r²SCAN run on BaGeF4 in Amm2 finished: volume = 18.1 Å³/atom
SevenNet-0 (machine-learned potential) run on tetragonal AuCd2InS4 in I-42m finished: volume = 25.9 Å³/atom
HSE run on trigonal SrHfP2O8 in P-3 finished: volume = 14.1 Å³/atom
r²SCAN run on BaPdNiAl in R3m finished: volume = 22.7 Å³/atom
GGA-PBEsol run on L10 NbIr, -1% uniaxial strain along [100] finished: volume = 15.5 Å³/atom; vs experiment: unstrained NbIr (P4/mmm): volume = 15.66 Å³/atom (diffraction)
HSEsol run on monoclinic Au2Ge2BiSb in Pm, -0.5% uniaxial strain along [001] (remark: doubtful: it relaxed to a cell whose proportions differ from the given one's by over 8%) finished: volume = 21.9 Å³/atom
PET-OMat-S (machine-learned potential) run on trigonal La3Tl2Zn in P-3m1 finished: volume = 30.3 Å³/atom
HISS run on beta-zirconium monosilicide, +1% biaxial strain in the (010) plane finished: volume = 17.6 Å³/atom; vs experiment: unstrained ZrSi (Cmcm): volume = 17.49 Å³/atom (diffraction)
r²SCAN run on orthorhombic BaCaCu4In2 in Pmm2 finished: volume = 21.5 Å³/atom
r²SCAN+D4 run on Ag2Zn2AlGaTe6 in P1, at 6 GPa finished: volume = 26.9 Å³/atom
TM run on trigonal AlZr in P-3m1 finished: volume = 20.0 Å³/atom
r²SCAN run on monoclinic Y6C3Se2S in C2/m finished: volume = 19.8 Å³/atom
DFT-LDA run on rhombohedral Sn4SSeTe2 in R-3m finished: volume = 27.3 Å³/atom
HSE run on kotulskite (PdTe) in P63/mmc finished: volume = 21.3 Å³/atom; vs experiment: volume = 21.17 Å³/atom (diffraction)
GGA-PBEsol run on orthorhombic ordered Na1.75Li0.25O in Imm2 finished: volume = 15.5 Å³/atom
GGA-PBEsol run on trigonal Al3PAs2 in P3m1, +1% uniaxial strain along [1-100] finished: volume = 22.2 Å³/atom